Computed values

When RhGe in Pnma is calculated with AM05 (remark: doubtful: it includes the strain energy of another functional's geometry), the formation energy is -0.57 eV/atom. In the lab, it shows a formation enthalpy of -110 kJ/mol (by direct synthesis calorimetry). When Co incorporated on the Pd sublattice (Co_Pd) in Pt3PdSi4 in Pm, #6 (site fraction 1/4) is calculated with DFT-PBE, the lattice constant a is 5.609 Å, the lattice constant b is 3.574 Å, the lattice constant c is 6.018 Å, the mean distance from the doped site to its 10 nearest neighbours is 2.604 Å and the change in volume per atom is -1.484 %. We ran PET-OMat-S (machine-learned potential) on Ge incorporated on the Ga sublattice (Ge_Ga) (site 1 of 2) in ordered Ga0.75Al0.25As in P-4m2, #115 (doped at 1 in 12, biaxially strained by +1% in the (001) plane) and found that its substitution energy is 0.96 eV. We ran SevenNet-0 (machine-learned potential) on AgCuCl2 in P3m1, #156 and found that its elastic constant C44 is 5.38 GPa, its Poisson's ratio (Hill average) is 0.422, its longitudinal speed of sound in a polycrystal is 3.446 km/s, its transverse speed of sound in a polycrystal is 1.267 km/s and its elastic Debye temperature is 150.6 K. When YScTa2O8 in P2, #3 is calculated with DFT-PBE (remark: doubtful: it includes the strain energy of another functional's geometry), the formation energy is -3.19 eV/atom. We ran SevenNet-0+D3(BJ) (machine-learned potential) on MgSiO3 (magnesium metasilicate) in C2/m, #12 and found that its volume is 10.0 Å³/atom. When MgSiO3 (Pbca) is measured, the volume is 10.40 Å³/atom (diffraction). We ran DFT-r2SCAN on B3Al2As5 in C2 and found that its formation energy is -0.16 eV/atom. When Fe2CoNi(110) surface in P4/mmm, #123 (t_film = 8.2 Å) is calculated with DFT-PBE, the density of states within about 0.2 eV of the Fermi level is 0.798 states/eV per atom, the spin polarisation near the Fermi level is -65.38 % and the largest spin moment on one atom is 2.929 μB. When Sc2Te3 (scandium(III) telluride) in R-3m, #166 is calculated with PBE+D3(BJ), the volume is 28.4 Å³/atom. In the lab, Sc2Te3 (Fddd) shows a volume of 29.41 Å³/atom (298 K, diffraction). We ran DFT-PBEsol on a neutral Ba vacancy (4-fold site) in Ba3Au2 in R-3 (30-atom cell, Ba-rich) and found that its formation energy is 1.33 eV. When ZnTe (zinc telluride) in F-43m, #216 is calculated with DFT-PBEsol, the lattice constant a is 6.066 Å, the density is 5.743 g/cm³, the mean distance to the nearest neighbour is 2.627 Å and the mean distance from Te to its 4 nearest neighbours is 2.627 Å. Experimentally, it has a = 6.104 Å (sphalerite) and a density of 5.65 g/cm³ (zincblende, 300 K). We ran r2SCAN+SOC on alpha-thorium disilicide and found that its density of states within about 0.4 eV of the Fermi level is 0.630 states/eV per atom. When zinc-blende aluminum arsenide(110) surface (t_film = 12.2 Å) is calculated with PBE+D3(BJ), the electron affinity is 4.32 eV. Experiment gives AlAs (F-43m) an electron affinity of 3.56 eV. When a neutral Al-on-Ru antisite in Ru2Al3 in I4/mmm (25-atom cell, Al-rich) is calculated with DFT-PBEsol, the formation energy is -0.10 eV. We ran DFT-PBE on a film with its surfaces parallel to the (100) planes of LaSbTe (~9 Å thick, indexed on the ordered crystal's axes, outermost Te replaced by P) and found that its work function is 4.27 eV. We ran DFT-PBE on a neutral Mo vacancy defect (Vac_Mo) (site 2 of 2) in ordered W0.25Mo0.75S2 in Imm2, #44 (24-site supercell) and found that its largest spin moment on one atom is 0.030 μB.